Calculated properties

According to r²SCAN-L, a Mg-for-Co substitution in Heusler FeCo2Ge (with 6.25% magnesium) has a DOS within ~0.4 eV of E_F of 0.806 states/eV per atom, an electron spin polarization in an energy window around E_F of -59.53 %, a total magnetization of the cell of 43.7 μB and a largest on-site spin moment of 2.933 μB.

At the OFR2 level, YAu4Zn3 (R-3m) shows a DOS within ~0.4 eV of E_F of 0.365 states/eV per atom.

At the WC level, intermetallic CrMnFeNi5 (Immm) (remark: doubtful) shows a DOS within ~0.4 eV of E_F of 0.895 states/eV per atom, an electron spin polarization in an energy window around E_F of -25.89 % and a largest on-site spin moment of 2.809 μB.

According to HSE06, neutral H in an interstitial position in MgCu2-type HfMo2 (24-site supercell) has a DOS within ~0.4 eV of E_F of 0.386 states/eV per atom.

At the r2SCAN level, CaLa3Pt8 (Cm) shows a DOS within ~0.4 eV of E_F of 0.510 states/eV per atom.

At the r²SCAN+rVV10 level, an Ir-for-Ru substitution (next to 4 Al, 6 Ru and 4 Ta) in intermetallic TaRu5Al4 (P4/mmm) (1/20 substitution) shows a DOS within ~0.4 eV of E_F of 0.493 states/eV per atom.

At the PBEsol level, a Pt-for-Co substitution (14-fold site) in intermetallic Ru2RhCo2Al5 (P1) (1/6 substitution) shows a DOS within ~0.4 eV of E_F of 0.440 states/eV per atom.

At the WC level, Al substituting for Sn in Zr5SnGe2 (Fmmm) (1 in 4) shows a DOS within ~0.4 eV of E_F of 1.005 states/eV per atom.

At the mBEEF level, WC-type MoN shows a DOS within ~0.4 eV of E_F of 0.552 states/eV per atom.

At the r2SCAN level, a neutral Cu vacancy defect in copper zinc rhodium oxide (CuZnRhO4) (Imma) (28-site supercell) shows a DOS within ~0.4 eV of E_F of 0.598 states/eV per atom.

According to PBEsol, calcium gold copper germanide (Ca2AuCu3Ge4) (P-4m2) has a DOS within ~0.4 eV of E_F of 0.377 states/eV per atom.

Measurements on SrCr2As2 (I4/mmm) find an ordered moment of 1.9 μB (polycrystal, for Cr, 12 K, neutron powder diffraction). According to OFR2, strontium chromium arsenide (SrCr2As2) (I4/mmm) (remark: not the ground state) has a DOS within ~0.4 eV of E_F of 0.683 states/eV per atom, an electron spin polarization in an energy window around E_F of -6.08 % and a largest on-site spin moment of 2.392 μB.

At the HSE06 level, a Ge-for-Ru substitution in ruthenium boride (Ru2B3) (P63/mmc) (1/16 substitution) shows a DOS within ~0.4 eV of E_F of 0.166 states/eV per atom.

According to PBEsol, a Ni-for-Cu substitution in intermetallic CuGa5 (I4/mcm) (1/4 substitution) has a DOS within ~0.4 eV of E_F of 0.279 states/eV per atom.

According to HSE12s+SOC, Ta7Nb7V7C12P2 (P1) (close pair) has a DOS within ~0.4 eV of E_F of 0.335 states/eV per atom.

According to HSE12, a neutral Ge-on-Ta antisite in Ta4VGe3 (C2/c) (32-atom cell) has a DOS within ~0.4 eV of E_F of 0.342 states/eV per atom.